Computed values

* BaCoO2 (Cmcm): r2SCAN+rVV10 mean atomic volume 16.0 Å³ per atom; vs experiment: BaCoO2 (P3121): volume 16.62 Å³/atom (diffraction)
* In2CoSn (P63/mmc): r²SCAN (remark: doubtful) minimum optical phonon frequency ω_min at the Γ point (imaginary modes negative) 46.48 cm⁻¹